Calculated properties

| formula | space group | system | functional | remark | result | experimental value |
|---|---|---|---|---|---|---|
| NiAs-type CuSn | P6_3/mmc | - | r2SCAN | - | formation energy per atom 0.01 eV/atom | - |
| rhombohedral Ho6WO12 | R-3 | (0001) facet | r2SCAN | 4f levels left out | valence band maximum below the vacuum level 6.17 eV | - |
| tetragonal DyRu2Si2 | I4/mmm | - | r2SCAN | - | atomic volume 16.5 Å^3/atom | volume 16.04 Å³/atom (diffraction) |
| hexagonal MgHfB4 | P6/mmm | - | PBEsol | - | density ρ 7.01 g/cm3; E_compound − E_competing phases 33 meV atom⁻¹; density of states at the Fermi level 0.12 per eV per atom | - |
| SmAg2Zn3 | P6/mmm | (21-30) surface | r2SCAN | - | γ_surf 1.19 J/m^2 | - |
| CdBe2Te3 | Cc | - | r2SCAN's bands fitted to HSE06's (with spin-orbit coupling) | - | HSE06+SOC band gap of the bands used 2.41 eV | - |
| YCu4Si3 | P4/mmm | - | r2SCAN | - | formation energy per atom -0.38 eV/atom | - |
| CaFeO4 | I41/a | (121) surface | r2SCAN | - | γ_surf 1.03 J/m^2 | - |
| orthorhombic Na3CuO2 | Ibam | - | r2SCAN | - | G 32 GPa; elastic modulus (E) 81 GPa | - |
| ZnIn2Te4 | I-4 | - | DD-r2SCANH with spin-orbit coupling | - | calculated energy gap 1.61 eV | band gap 1.4 eV (indirect, photoconductivity) |
| tetragonal ordered Cd0.5Zn0.5GeP2 | I-4 | - | HSE06 | - | calculated smallest direct band-gap energy E_g,dir 1.96 eV | - |
| orthorhombic Nb3Mo3Al2 | Pmm2 | spin-orbit: if heavy | phonons alone in r2SCAN, at 300 K | - | phonon contribution to the electrical resistivity at room temperature at the r2SCAN level, with any spin-orbit coupling (SOC) correction included 110.77 micro-ohm cm; electronic mean free path ℓ at room temperature from r²SCAN, with any spin–orbit coupling correction included 1.5 nm | - |
| Pb4La2O7 | P-1 | (001) surface | r2SCAN+rVV10 | - | valence band maximum below the vacuum level 4.90 eV | - |
| triclinic Sr2Sc2(B2O5)(BO3)2 | P-1 | (010) facet | r2SCAN | - | γ_surf 0.81 J/m^2 | - |
| tetragonal Li2BaSiTe4 | I-42m | - | r2SCAN | - | density ρ 4.49 g/cm3; E_compound − E_competing phases -25 meV atom⁻¹; cohesion energy 3.43 eV/atom | - |
| rhombohedral Fe6CoGe | R-3m | j: 1.5, double counting: fixed, bands: r2scan, kelvin: 600 | r2SCAN+DMFT at 600 K with J = 1.5 eV and a fixed double counting | - | relative change in resistivity for a tenfold reduction in the assumed scattering rate 2 %; paramagnetic-state power factor at 600 K from dynamical mean-field theory 0.1 μW/(cm K²); paramagnetic DMFT electronic thermal conductivity at 600 K 10.0 W m-1 K-1 | - |
| margarosanite (Ca2PbSi3O9) | - | - | r2SCAN | - | ε_∞ (r2SCAN) 3.14 | - |
| tetragonal KNaO | P4/nmm | - | r2SCAN | - | calculated smallest direct band-gap energy E_g,dir 3.19 eV | - |
| X2 phase yttrium oxyorthosilicate | - | (20-1) facet | r2SCAN+rVV10 | - | γ_surf 1.23 J/m^2 | - |
| Cu2HgGeSe2S2 | C2 | (100) surface | r2SCAN | - | γ_surf 0.33 J/m^2 | - |
| LuPdGa2 | Cmcm | - | the Boltzmann equation for a metal (r2SCAN, scaled by Ziman's formula, with PBEsol's spin-orbit correction) | - | phonon-limited resistivity at 77 K from the Ziman formula (r2SCAN, including any spin-orbit correction) 3.96 micro-ohm cm | - |
| trigonal barium silicide | - | - | isotropic Eliashberg theory in r2SCAN | - | T_c from the isotropic Eliashberg equations using r2SCAN with any SOC correction applied 0.1 K | - |
| tetragonal ZrTaOs | P4/nmm | - | r2SCAN | - | G 100 GPa; elastic modulus (E) 257 GPa | - |
| cubic Er4Rh7Ge6 | Im-3m | - | r2SCAN | - | resistivity ρ at 300 K 48.3 micro-ohm cm | - |
| monoclinic TaVC | P2/m | - | r2SCAN+rVV10 | - | average interband ε_2 from 800 to 2500 nm 38.6; ⟨σ_abs⟩/V over the 700–1350 nm band for a small sphere in H₂O 4.9 μm² per μm³; ⟨σ_abs⟩/V over the 400–700 nm band for a small sphere in H₂O 12.1 μm² per μm³ | - |
| tetragonal Mg4ZnIn3 | P4/mmm | - | r2SCAN+rVV10 | - | bulk elastic modulus 51 GPa | - |
| BaNd2NiO5 | Immm | - | r2SCAN+U | - | formation energy per atom -3.00 eV/atom | - |
| monoclinic AgZn2O(BO3) | P2_1/c | - | TASK | - | calculated min. direct gap minus E_g (TASK mGGA) 0.01 eV | - |
| monoclinic HfGeVO6 | P2/c | - | r2SCAN+U | - | site magnetic moment (max.) 0.76 μ_B; spontaneous magnetization 0.00 T; energy of the lowest non-ferromagnetic order relative to the ferromagnetic state -4 meV per magnetic atom | - |
| LHO pyrochlore | - | - | r2SCAN0 | - | total magnetic moment per atom 0.00 μB/atom | - |
| trigonal Ta3Cr8Al | P3m1 | - | r2SCAN | - | formation energy per atom 0.07 eV/atom | - |
| orthorhombic RbBiZnTe3 | Cmcm | - | r2SCAN | - | ε_∞ (r2SCAN) 10.62 | - |